First-principles data

Crystal & Space group & measured & Theory & Remark & Result \\
\hline
Ba3CoNb2O9 & P-3m1 & ordered moment 1.02 μB (for Co, 0.244 K, neutron powder diffraction), saturation moment per atom 0.1 μB (powder, in a saturating field, 0.5 K, SQUID magnetometry) & r²SCAN & - & maximum local moment m$_{max}$ 2.60 Bohr magnetons; magnetization 0.00 T; ferromagnetic stabilization energy relative to the lowest competing magnetic order -1 meV per magnetic atom \\
Mo$_{2}$Ca$_{3}$O$_{7}$ & Cmc2$_{1}$ & - & HSE & - & maximum local moment m$_{max}$ 0.98 Bohr magnetons; magnetization 0.00 T; ferromagnetic stabilization energy relative to the lowest competing magnetic order -81 meV per magnetic atom \\
TcV$_{7}$La$_{8}$O$_{32}$ & P1 & - & HSE & the magnetic order is undecided & maximum local moment m$_{max}$ 0.92 Bohr magnetons; magnetization 0.03 T \\
RuGaO$_{4}$ & P2/c & - & r²SCAN & - & maximum local moment m$_{max}$ 1.41 Bohr magnetons; magnetization 0.00 T; ferromagnetic stabilization energy relative to the lowest competing magnetic order -58 meV per magnetic atom \\
Sr8Y3Cu8MnNb4O32 & P1 & - & r2SCAN+U & the magnetic order is undecided & maximum local moment m$_{max}$ 3.43 Bohr magnetons; magnetization 0.07 T; ferromagnetic stabilization energy relative to the lowest competing magnetic order -136 meV per magnetic atom \\
PdV$_{6}$Ge & Pm$\bar{3}$ & - & r²SCAN & - & maximum local moment m$_{max}$ 0.85 Bohr magnetons; magnetization 0.00 T; abs(P(E$_{F}$)) 0.00 %; ferromagnetic stabilization energy relative to the lowest competing magnetic order -5 meV per magnetic atom \\
orthorhombic MnGeN$_{2}$ & - & ordered moment 3.5 μB (for Mn, 298 K) & r2SCANh & - & maximum local moment m$_{max}$ 3.97 Bohr magnetons; magnetization 0.00 T; ferromagnetic stabilization energy relative to the lowest competing magnetic order -176 meV per magnetic atom \\
W$_{3}$O$_{8}$ & Pbam & - & r2SCAN+U+rVV10 & - & maximum local moment m$_{max}$ 0.60 Bohr magnetons; magnetization 0.00 T; abs(P(E$_{F}$)) 0.00 %; ferromagnetic stabilization energy relative to the lowest competing magnetic order -48 meV per magnetic atom \\
Gd2Hg & I4/mmm & - & r²SCAN & - & maximum local moment m$_{max}$ 7.48 Bohr magnetons; magnetization 2.19 T; abs(P(E$_{F}$)) 14 %; ferromagnetic stabilization energy relative to the lowest competing magnetic order 41 meV per magnetic atom \\
CuAl2-type FeGe$_{2}$ & - & ordered moment 1.2 μB (tetragonal Al2Cu type, for Fe) & GGA-PBEsol & - & maximum local moment m$_{max}$ 1.28 Bohr magnetons; magnetization 0.00 T; abs(P(E$_{F}$)) 0.00 %; ferromagnetic stabilization energy relative to the lowest competing magnetic order -23 meV per magnetic atom \\
NiZn$_{7}$Hg$_{8}$O$_{16}$ & R$\bar{3}$m & - & r2SCANh & the magnetic order is undecided & maximum local moment m$_{max}$ 1.69 Bohr magnetons; magnetization 0.00 T \\
Cu$_{7}$LiSb$_{8}$F$_{48}$ & Fm$\bar{3}$m & - & r²SCAN & the magnetic order is undecided & maximum local moment m$_{max}$ 0.06 Bohr magnetons; magnetization 0.00 T \\